Compound  Space group  Case  observed  Functional  Remark  Result
P$_{2}$PtSn$_{3}$  P1, #1  (001) in-plane biaxial strain of -0.8%  -  PBE  -  D(E) averaged from about 0.4 eV below to about 0.4 eV above E$_{F}$ 0.161 states/eV per atom
AuCu$_{5}$Sn$_{6}$  C2/m, #12  uniaxially strained by +1% along [100]  -  PBEsol  -  D(E) averaged from about 0.4 eV below to about 0.4 eV above E$_{F}$ 0.342 states/eV per atom; strain-induced change in total energy 0.503 meV/atom; applied uniaxial stress (σ > 0 for tension) 0.805 GPa
Fe$_{6}$Ge$_{6}$Hf  P6/mmm, #191  magnetic ordering: ferromagnetic  Fe6Ge6Hf (P6/mmm): ordered moment = 1.9 μB (for Fe, at a low temperature, by neutron diffraction, on a powder)  r2SCAN+rVV10  -  D(E) averaged from about 0.4 eV below to about 0.4 eV above E$_{F}$ 0.480 states/eV per atom; spin polarization around the Fermi energy -14.23 %; largest on-site spin moment 2.382 μ_B
As$_{3}$B$_{2}$Sb  P$\bar{6}$m2, #187  -  -  PBE+D3  -  D(E) averaged from about 0.4 eV below to about 0.4 eV above E$_{F}$ 0.181 states/eV per atom
Co$_{6}$Ge$_{6}$Zr  P6/mmm, #191  sheared by +2.25% between the [0001] and [1$\bar{1}$00] axes  -  PBEsol  -  D(E) averaged from about 0.4 eV below to about 0.4 eV above E$_{F}$ 0.781 states/eV per atom
Al$_{7}$MoPt$_{3}$W  P312, #149  (11$\bar{2}$0) in-plane biaxial strain of -1.5%  -  r2SCAN  -  D(E) averaged from about 0.4 eV below to about 0.4 eV above E$_{F}$ 0.389 states/eV per atom; strain-induced change in total energy 6.332 meV/atom; average of the two in-plane principal stresses (tension taken as positive) -4.520 GPa
ordered Si$_{3.5}$Ge$_{0.5}$C$_{3}$  R3m, #160  pressure: 8 GPa  -  rev-vdW-DF2  doubtful: the k-mesh, or the interpolation on it, may be too coarse  D(E) averaged from about 0.4 eV below to about 0.4 eV above E$_{F}$ 0.142 states/eV per atom
ordered Ta$_{0.5}$Nb$_{0.5}$O$_{2}$  Pmmm, #47  -  -  PBEsol  -  D(E) averaged from about 0.4 eV below to about 0.4 eV above E$_{F}$ 0.429 states/eV per atom
Se$_{2}$TaTe$_{2}$Zr  Cm, #8  -  -  PBE  -  D(E) averaged from about 0.4 eV below to about 0.4 eV above E$_{F}$ 0.508 states/eV per atom
AlB$_{4}$InMn$_{4}$  Cmmm, #65  antiferromagnetic order between adjacent (100) planes  -  PBEsol  -  D(E) averaged from about 0.4 eV below to about 0.4 eV above E$_{F}$ 0.707 states/eV per atom; largest on-site spin moment 0.000 μ_B; energy difference ΔE with respect to the ferromagnetically initialised state 0.71 meV per Mn atom
MoSi$_{8}$Ta$_{2}$W  Cmm2, #35  -  -  revPBE  -  D(E) averaged from about 0.4 eV below to about 0.4 eV above E$_{F}$ 0.240 states/eV per atom
Cr$_{3}$O$_{8}$Si  Pmmm, #47  uniaxially strained by +2.4% along [001]  -  PBE  -  D(E) averaged from about 0.4 eV below to about 0.4 eV above E$_{F}$ 0.331 states/eV per atom; spin polarization around the Fermi energy 99.39 %; largest on-site spin moment 1.784 μ_B; strain-induced change in total energy 6.836 meV/atom; applied uniaxial stress (σ > 0 for tension) 9.665 GPa
AgO  R3m  -  -  PBEsol  -  D(E) averaged from about 0.4 eV below to about 0.4 eV above E$_{F}$ 1.045 states/eV per atom
PtIrSi2  Pm  -  -  r2SCAN  -  D(E) averaged from about 0.4 eV below to about 0.4 eV above E$_{F}$ 0.148 states/eV per atom
Cd$_{8}$SSe$_{3}$Te$_{4}$  C2/m, #12  -  -  PBEsol  doubtful  D(E) averaged from about 0.4 eV below to about 0.4 eV above E$_{F}$ 0.262 states/eV per atom
INSb$_{4}$  P3m1, #156  -  -  rev-vdW-DF2  -  D(E) averaged from about 0.4 eV below to about 0.4 eV above E$_{F}$ 0.395 states/eV per atom
HfWO4  Pc  +2.25% shear strain between [001] and [010]  -  BLYP  doubtful: the average over energy may be far from the value at the Fermi level itself, and can even change the other way  D(E) averaged from about 0.4 eV below to about 0.4 eV above E$_{F}$ 0.356 states/eV per atom
Zr3TiN2  Imma  Ima2 order  -  LDA  -  D(E) averaged from about 0.4 eV below to about 0.4 eV above E$_{F}$ 0.527 states/eV per atom; ΔE relative to the Amm2 configuration 6.907 meV/atom
Hf$_{2}$NbS$_{8}$Zr  P$\bar{3}$m1, #164  (0001) in-plane biaxial strain of -1%  -  PBE+D3(BJ)  -  D(E) averaged from about 0.4 eV below to about 0.4 eV above E$_{F}$ 0.208 states/eV per atom; strain-induced change in total energy 2.449 meV/atom; average of the two in-plane principal stresses (tension taken as positive) -1.789 GPa
C14 Fe$_{2}$Hf  -  pressure: 15 GPa  -  RPBE  -  D(E) averaged from about 0.4 eV below to about 0.4 eV above E$_{F}$ 0.843 states/eV per atom; spin polarization around the Fermi energy -6.51 %; largest on-site spin moment 1.686 μ_B
Ag7MnAs4  P-42m  at 1 GPa  -  PBEsol  -  D(E) averaged from about 0.4 eV below to about 0.4 eV above E$_{F}$ 0.334 states/eV per atom; spin polarization around the Fermi energy 22.43 %; largest on-site spin moment 3.046 μ_B
Mo$_{2}$NbS$_{8}$Ti  P3m1, #156  uniaxially strained by -2% along [1$\bar{1}$00]  -  optB88-vdW  -  D(E) averaged from about 0.4 eV below to about 0.4 eV above E$_{F}$ 0.279 states/eV per atom; strain-induced change in total energy 3.835 meV/atom; applied uniaxial stress (σ > 0 for tension) -3.350 GPa
MoReS$_{8}$W$_{2}$  P$\bar{6}$m2, #187  pressure: 2 GPa  -  LDA  -  D(E) averaged from about 0.4 eV below to about 0.4 eV above E$_{F}$ 0.295 states/eV per atom
C14 Be$_{2}$Cr  -  (10$\bar{1}$0) in-plane biaxial strain of -0.8%  -  PBE  doubtful  D(E) averaged from about 0.4 eV below to about 0.4 eV above E$_{F}$ 0.374 states/eV per atom; strain-induced change in total energy 1.854 meV/atom; average of the two in-plane principal stresses (tension taken as positive) -3.669 GPa
LaIr3  R-3m  at 4 GPa  -  LDA  -  D(E) averaged from about 0.4 eV below to about 0.4 eV above E$_{F}$ 0.877 states/eV per atom
CoRh2CuAl8  Cmmm  -  -  PBE  -  D(E) averaged from about 0.4 eV below to about 0.4 eV above E$_{F}$ 0.414 states/eV per atom
Co$_{3}$RuSi$_{8}$  C2/m, #12  -  -  r2SCAN+rVV10  -  D(E) averaged from about 0.4 eV below to about 0.4 eV above E$_{F}$ 0.375 states/eV per atom
BMo$_{2}$PW$_{2}$  P2$_{1}$, #4  uniaxially strained by +0.5% along [100]  -  PBEsol  -  D(E) averaged from about 0.4 eV below to about 0.4 eV above E$_{F}$ 0.543 states/eV per atom; strain-induced change in total energy 0.372 meV/atom; applied uniaxial stress (σ > 0 for tension) 1.809 GPa
Mg5Hg3  P63/mcm  +3% shear strain between [1-100] and [11-20]  -  revTPSS  doubtful  D(E) averaged from about 0.4 eV below to about 0.4 eV above E$_{F}$ 0.314 states/eV per atom
GaBi  P4/nmm  -  -  LDA  doubtful  D(E) averaged from about 0.4 eV below to about 0.4 eV above E$_{F}$ 0.361 states/eV per atom
Cu2CoSnSe4  Fmm2  -  -  LDA  -  D(E) averaged from about 0.4 eV below to about 0.4 eV above E$_{F}$ 0.568 states/eV per atom; largest on-site spin moment 1.608 μ_B
Mo$_{2}$S$_{8}$VW  Imm2, #44  -  -  r2SCAN  -  D(E) averaged from about 0.4 eV below to about 0.4 eV above E$_{F}$ 0.216 states/eV per atom